Calculated properties

Crystal & Space group & Case & Method & Result & experiment \\
\hline
AgAuI2 & P3221 & - & HSE & calculated minimum vertical gap between the valence and conduction bands 3.25 eV & - \\
Ba2SrWO6 & I4/m & - & r²SCANh & magnetic moment per atom 0.00 Bohr magnetons per atom & - \\
LaPtAl & P21/c & - & r²SCAN & ΔEf -1.03 eV/atom & - \\
Ru3P & I-4 & - & r²SCAN & magnetic moment per atom 0.00 Bohr magnetons per atom & - \\
BaCoFe3O7 & P1 & - & r²SCAN+U & ΔEf -1.85 eV/atom & - \\
YBiCr2O8 & F222 & - & r²SCAN+U fit to orders, Monte Carlo & Curie temperature TC by total-energy mapping 59 K & - \\
V2Zn4O & R-3m & - & r²SCAN & shear modulus μ 76 GPa; Young modulus 187 GPa & - \\
Zr3Al3C5 & P-6m2 & - & r²SCAN & shear modulus μ 159 GPa; Young modulus 379 GPa & Zr3Al3C5 (P63/mmc): shear modulus 157 GPa (ceramic), Young's modulus 374 GPa (ceramic) \\
La2MnN3 & Immm & - & HSE & maximum local magnetic moment 3.16 Bohr magnetons; magnetization 0.00 T; magnetic energy difference ΔE = E_other − EFM (lowest-energy other order) -170 meV per magnetic atom & - \\
Mg3Ni2Sb & Fd-3m & - & r²SCAN & calculated bandgap 0.00 eV & - \\
NaSbSe2 & Cc & - & mBJ & calculated offset of the smallest direct gap above Eg from the modified Becke–Johnson (mBJ) potential 0.14 eV & - \\
elpasolite cesium sodium yttrium fluoride & Fm-3m & - & r²SCAN0 & average volume per atom 18.2 Å³ per atom & - \\
Li2BaSn2N4 & C2/m & - & r²SCAN & crystallographic density Dx 6.06 g/cm3; energy of cohesion 3.82 eV/atom & - \\
NaCl-type lanthanum monoselenide & - & - & r²SCAN & average volume per atom 28.5 Å³ per atom & volume 27.82 Å³/atom (diffraction) \\
BaGaSiH & P-3m1 & - & DD-RSH-CAM with spin-orbit coupling & calculated lowest direct band-to-band transition energy minus band gap in DD-RSH-CAM 0.00 eV & - \\
MgBeF4 & Cmcm & - & r²SCAN & magnetic moment per atom 0.00 Bohr magnetons per atom & - \\
rock salt tantalum(IV) carbide & - & - & GGA-PBE & ΔEf -0.59 eV/atom & formation enthalpy -0.737 eV/atom (298 K) \\
Zn4TeS3 & I-42m & - & HSEsol & ΔEf -0.84 eV/atom & - \\
PrPt5 & P6/mmm & - & GGA-PBE & shear modulus μ 73.5 GPa; Young modulus 194 GPa & - \\
RbSrBi & Pnma & - & r²SCAN+rVV10 & ΔEf -0.88 eV/atom & - \\
K4CdBi2 & R-3m & - & HSE & calculated minimum vertical gap between the valence and conduction bands 0.95 eV & - \\
LaPtGe & R32 & - & r²SCAN & calculated bandgap 0.00 eV & LaPtGe (tI12 (LaPtSi type), I41md): band gap 0 eV (a metal, no gap) \\
Os6GaB3 & P-6m2 & no spin & r²SCAN & average volume per atom 11.8 Å³ per atom & - \\
PbF2 & P4/nmm & - & r²SCAN & average volume per atom 15.6 Å³ per atom & PbF2 (Fm-3m): volume 17.38 Å³/atom (diffraction) \\